With rMS-RPBEl, we obtain for hexagonal FeGe (space group P6/mmm) (+2.4% uniaxial strain along [11-20], other dimensions held) an electronic density of states near the Fermi level (within about 0.2 eV) of 0.681 states/eV per atom, an electron spin polarization in an energy window around E$_{F}$ of -36.29 % and a largest atomic spin magnetic moment of 1.622 μB. In experiments on unstrained FeGe (P6/mmm), the ordered moment is 1.6 μB (single crystal, for Fe, 4.2 K, single-crystal neutron diffraction).
With r²SCAN, we obtain for Ti$_{2}$CoPt$_{2}$CuAl$_{2}$ (space group #115) (remark: not the ground state) a lattice constant a of 4.304 angstrom, a unit-cell parameter c of 6.105 angstrom, a mass per unit volume of 9.724 g/cc and a mean distance to the closest neighbouring atom of 2.636 angstrom.
With HSE06, we obtain for TiNi (space group R-3m) an electronic density of states near the Fermi level (within about 0.2 eV) of 0.521 states/eV per atom and a ⟨v$_{F}$⟩ of 2.268 10⁵ m/s.
With LAK, we obtain for AgInSn (space group #216) a mean atomic volume of 27 A^3/atom.
Calculations on TaTiNb$_{5}$Pd (space group #71) (-2.4% [100] uniaxial strain) with r²SCAN yield a mean atomic volume of 17 A^3/atom.
Calculations on Ni$_{5}$InCu$_{4}$Bi$_{2}$ (space group #8) with r²SCAN yield an electronic density of states near the Fermi level (within about 0.4 eV) of 0.557 states/eV per atom.
Calculations on tetrabasic lead sulfate (Pb$_{5}$SO$_{8}$) ((001) biaxial strain, ε = +1%) with HSE06 yield a computed bandgap of 3.3 eV.
With PET-OMat-S (machine-learned potential), we obtain for CsNa$_{2}$P (space group #166) (constrained to the CsNa$_{2}$As lattice) a G$_{VRH}$ of 6.68 GPa, a Hill-averaged Young's modulus of 16.29 GPa, a C11 of 34.68 GPa, a C12 of 9.43 GPa, a C13 of -0.85 GPa and a C33 of 14.57 GPa.